According to r2SCAN meta-GGA, CaIrF6 (R-3) (remark: the magnetic order is undecided) has a maximum magnetic moment on an individual atom of 0.52 Bohr magnetons, a magnetization of 0.10 T and a magnetic energy difference ΔE = E_other − EFM (lowest-energy other order) of 0.0 meV per magnetic atom.
According to r2SCAN meta-GGA, Ca2YbRuO6 (P21/c) has a maximum magnetic moment on an individual atom of 1.58 Bohr magnetons, a magnetization of 0.00 T and a magnetic energy difference ΔE = E_other − EFM (lowest-energy other order) of -28 meV per magnetic atom.
According to r2SCAN+U, rhombohedral LaBi₃Fe₄O₁₂ (R3c) has a maximum magnetic moment on an individual atom of 3.93 Bohr magnetons, a magnetization of 0.00 T and a magnetic energy difference ΔE = E_other − EFM (lowest-energy other order) of -222 meV per magnetic atom.
At the DFT (PBE) level, clinopyroxene CaMnSi₂O₆ shows a maximum magnetic moment on an individual atom of 4.12 Bohr magnetons, a magnetization of 0.00 T and a magnetic energy difference ΔE = E_other − EFM (lowest-energy other order) of -21 meV per magnetic atom.
At the r2SCAN+U level, monoclinic Li₂NiTiO₄ (P2/m) shows a maximum magnetic moment on an individual atom of 1.67 Bohr magnetons, a magnetization of 0.00 T and a magnetic energy difference ΔE = E_other − EFM (lowest-energy other order) of -4 meV per magnetic atom.
According to r2SCAN meta-GGA, LuU4N5 (I4/mmm) (remark: the magnetic order is undecided) has a maximum magnetic moment on an individual atom of 1.52 Bohr magnetons, a magnetization of 0.00 T, an abs(P(EF)) of 0.0 % and a magnetic energy difference ΔE = E_other − EFM (lowest-energy other order) of -3.8 meV per magnetic atom.
At the r2SCAN meta-GGA level, tetragonal CaMnS₂ (P4/nmm) shows a maximum magnetic moment on an individual atom of 3.89 Bohr magnetons, a magnetization of 0.00 T and a magnetic energy difference ΔE = E_other − EFM (lowest-energy other order) of -542 meV per magnetic atom.
At the DFT (PBE) level, monoclinic copper dichloride (C2/m) shows a maximum magnetic moment on an individual atom of 0.47 Bohr magnetons, a magnetization of 0.00 T and a magnetic energy difference ΔE = E_other − EFM (lowest-energy other order) of -29 meV per magnetic atom. As measured, CuCl2 (monoclinic layered, C2/m) has an ordered moment of 0.5 μB (for Cu, 2 K, neutron powder diffraction).
According to r2SCAN meta-GGA, rhombohedral Cu₅Fe₃S₇ (R3) has a maximum magnetic moment on an individual atom of 3.34 Bohr magnetons, a magnetization of 0.00 T and a magnetic energy difference ΔE = E_other − EFM (lowest-energy other order) of -274 meV per magnetic atom.
According to HSE06 hybrid DFT, rhombohedral K₂CaPdF₆ (R3̄) has a maximum magnetic moment on an individual atom of 1.48 Bohr magnetons, a magnetization of 0.00 T and a magnetic energy difference ΔE = E_other − EFM (lowest-energy other order) of -2 meV per magnetic atom.
At the r2SCAN meta-GGA level, orthorhombic Cs₂TlCuF₆ (Cmmm) shows a maximum magnetic moment on an individual atom of 0.73 Bohr magnetons, a magnetization of 0.00 T and a magnetic energy difference ΔE = E_other − EFM (lowest-energy other order) of -4 meV per magnetic atom.
At the r2SCAN meta-GGA level, rhombohedral Co₃V₃O₈ (R3̄m) shows a maximum magnetic moment on an individual atom of 2.48 Bohr magnetons and a magnetization of 0.16 T.
At the r2SCAN+U+rVV10 level, orthorhombic molybdenum(III) chloride (Fddd) shows a maximum magnetic moment on an individual atom of 2.13 Bohr magnetons, a magnetization of 0.00 T and a magnetic energy difference ΔE = E_other − EFM (lowest-energy other order) of -16 meV per magnetic atom.
At the r2SCAN meta-GGA level, U2Ge3Si3 (Pmmm) shows a maximum magnetic moment on an individual atom of 1.39 Bohr magnetons, a magnetization of 0.00 T, an abs(P(EF)) of 0.0 % and a magnetic energy difference ΔE = E_other − EFM (lowest-energy other order) of -71 meV per magnetic atom.
According to r2SCAN meta-GGA, orthorhombic Ce₃Ru₇Si₆ (Cmmm) has a maximum magnetic moment on an individual atom of 0.95 Bohr magnetons, a magnetization of 0.12 T, an abs(P(EF)) of 37 % and a magnetic energy difference ΔE = E_other − EFM (lowest-energy other order) of 15 meV per magnetic atom.
According to DFT (PBE), K2CrS2 (Cmc21) has a maximum magnetic moment on an individual atom of 3.26 Bohr magnetons, a magnetization of 0.00 T and a magnetic energy difference ΔE = E_other − EFM (lowest-energy other order) of -4 meV per magnetic atom.
At the r2SCAN meta-GGA level, Eu2Ti2O7 (C2/m) shows a maximum magnetic moment on an individual atom of 5.93 Bohr magnetons.
According to r2SCAN meta-GGA, orthorhombic NpCoC₂ (Amm2) (remark: the magnetic order is undecided) has a maximum magnetic moment on an individual atom of 3.30 Bohr magnetons, a magnetization of 0.00 T, an abs(P(EF)) of 0.0 % and a magnetic energy difference ΔE = E_other − EFM (lowest-energy other order) of -3 meV per magnetic atom.
According to r2SCAN meta-GGA, tetragonal Cs₃CuO₄ (I4̄2m) has a maximum magnetic moment on an individual atom of 1.10 Bohr magnetons, a magnetization of 0.24 T, an abs(P(EF)) of 100 % and a magnetic energy difference ΔE = E_other − EFM (lowest-energy other order) of 9 meV per magnetic atom.
According to r2SCAN+U, orthorhombic NiFeOF₃ (Pmn2₁) has a maximum magnetic moment on an individual atom of 3.86 Bohr magnetons, a magnetization of 0.00 T and a magnetic energy difference ΔE = E_other − EFM (lowest-energy other order) of -113 meV per magnetic atom.
At the r2SCAN meta-GGA level, BeTaN2 (P63mc) shows a maximum magnetic moment on an individual atom of 0.22 Bohr magnetons, a magnetization of 0.23 T, an abs(P(EF)) of 83 % and a magnetic energy difference ΔE = E_other − EFM (lowest-energy other order) of 0.0 meV per magnetic atom.
According to r2SCAN meta-GGA, Ta3VCoOs3 (R-3m) has a maximum magnetic moment on an individual atom of 1.77 Bohr magnetons, a magnetization of 0.00 T, an abs(P(EF)) of 0.0 % and a magnetic energy difference ΔE = E_other − EFM (lowest-energy other order) of -28 meV per magnetic atom.
At the r2SCAN meta-GGA level, Ag3CuF6 (P21/c) shows a maximum magnetic moment on an individual atom of 1.06 Bohr magnetons, a magnetization of 0.00 T and a magnetic energy difference ΔE = E_other − EFM (lowest-energy other order) of -11 meV per magnetic atom.
At the r2SCAN meta-GGA level, rhombohedral Ti₇Ta₂C₆ (R3̄) (remark: the magnetic order is undecided) shows a maximum magnetic moment on an individual atom of 0.14 Bohr magnetons, a magnetization of 0.10 T, an abs(P(EF)) of 38 % and a magnetic energy difference ΔE = E_other − EFM (lowest-energy other order) of 0.8 meV per magnetic atom.